Simulation summary

According to DFT-PBEsol, Rb4GaNbF12 (P-3m1) has a polycrystalline shear modulus in the Voigt-Reuss-Hill approximation of 5.12 GPa, a VRH Young's modulus of 13.67 GPa, a C11 of 39.66 GPa, a C12 of 13.67 GPa and a C13 of 6.84 GPa.

At the WC level, zinc-blende BeO shows a polycrystalline shear modulus in the Voigt-Reuss-Hill approximation of 160.0 GPa, a VRH Young's modulus of 397.3 GPa and a C44 of 229.2 GPa. In experiments on BeO (P63mc), the shear modulus is 168 GPa (isotropic average of measured elastic constants) and the Young's modulus is 400 GPa (fiber).

At the GFN1-xTB (tight binding) level, RuCo2NiSi8 (C2/m) shows a polycrystalline shear modulus in the Voigt-Reuss-Hill approximation of 23.66 GPa, a VRH Young's modulus of 67.08 GPa, an isotropic Poisson ratio (VRH) of 0.417, a polycrystalline P-wave velocity of 5.917 km s⁻¹, a transverse wave speed cT in a polycrystalline solid of 2.226 km s⁻¹ and a θD^el of 308.0 K.

According to PET-OMAD-S (machine-learned potential), Na2HgCl3 (P-3m1) has a polycrystalline shear modulus in the Voigt-Reuss-Hill approximation of 9.71 GPa, a VRH Young's modulus of 26.21 GPa, a C11 of 42.67 GPa, a C12 of 18.78 GPa, a C13 of 24.68 GPa and a C33 of 40.36 GPa.

According to SevenNet-0 (machine-learned potential), NbOTe (Cmmm) has a polycrystalline shear modulus in the Voigt-Reuss-Hill approximation of 20.99 GPa and a VRH Young's modulus of 57.68 GPa.

At the PET-OMat-S (machine-learned potential) level, Hf2WC3 (I4/mmm) shows a polycrystalline shear modulus in the Voigt-Reuss-Hill approximation of 178.4 GPa, a VRH Young's modulus of 435.1 GPa, a C11 of 479.3 GPa, a C12 of 183.0 GPa, a C13 of 103.5 GPa and a C33 of 589.5 GPa.

At the rigid-ion Morse (force field) level, Mg4GeSiO8 (I-4) shows a polycrystalline shear modulus in the Voigt-Reuss-Hill approximation of 33.19 GPa, a VRH Young's modulus of 90.68 GPa, a C11 of 127.3 GPa, a C12 of 90.57 GPa, a C13 of 113.1 GPa and a C33 of 167.1 GPa.

According to DFT-PBE, SnGe2Si3N8 (Pm) has a polycrystalline shear modulus in the Voigt-Reuss-Hill approximation of 79.84 GPa, a VRH Young's modulus of 204.2 GPa, an isotropic Poisson ratio (VRH) of 0.279, a theoretical Vickers hardness (Hv, empirical model) of 12.06 GPa and a polycrystalline P-wave velocity of 7.621 km s⁻¹.

At the PET-OMat-S (machine-learned potential) level, ZrTiGe2 (Pmma) shows a polycrystalline shear modulus in the Voigt-Reuss-Hill approximation of 39.68 GPa and a VRH Young's modulus of 106.3 GPa.

According to DFT (r2SCAN), half-Heusler ScNiBi (F-43m) has a polycrystalline shear modulus in the Voigt-Reuss-Hill approximation of 60.61 GPa, a VRH Young's modulus of 151.0 GPa, a C11 of 186.8 GPa, a C12 of 54.90 GPa and a C44 of 57.30 GPa.

At the SevenNet-l3i5 (machine-learned potential) level, ZrTi3Si4 (Pmmm) shows a polycrystalline shear modulus in the Voigt-Reuss-Hill approximation of 17.36 GPa and a VRH Young's modulus of 49.68 GPa.

According to DFT-PBEsol, MgZn2PAs (P3m1) has a polycrystalline shear modulus in the Voigt-Reuss-Hill approximation of 38.30 GPa, a VRH Young's modulus of 98.05 GPa, a C11 of 144.9 GPa, a C12 of 55.30 GPa, a C13 of 34.33 GPa and a C33 of 133.6 GPa.

According to PET-MAD-S 1.6+D3(BJ) (machine-learned potential), BiSb3Se3Te3 (R3m) has a polycrystalline shear modulus in the Voigt-Reuss-Hill approximation of 18.45 GPa and a VRH Young's modulus of 46.49 GPa.

At the MACE-MPA-0 (machine-learned potential) level, InAlP2 (P3m1) shows a polycrystalline shear modulus in the Voigt-Reuss-Hill approximation of 35.30 GPa, a VRH Young's modulus of 92.08 GPa, a C11 of 129.6 GPa, a C12 of 62.67 GPa, a C13 of 44.16 GPa and a C33 of 144.6 GPa.

At the SevenNet-0 (machine-learned potential) level, CrHI (P63/mmc) shows a polycrystalline shear modulus in the Voigt-Reuss-Hill approximation of 21.22 GPa, a VRH Young's modulus of 51.87 GPa, a C11 of 88.79 GPa, a C12 of 71.44 GPa, a C13 of -44.75 GPa and a C33 of 144.7 GPa.

At the PET-OMat-S (machine-learned potential) level, rhombohedral RbGeI3 (R3m) shows a polycrystalline shear modulus in the Voigt-Reuss-Hill approximation of 4.28 GPa, a VRH Young's modulus of 10.58 GPa, a C11 of 17.51 GPa, a C12 of 5.70 GPa, a C13 of 3.30 GPa and a C33 of 7.18 GPa.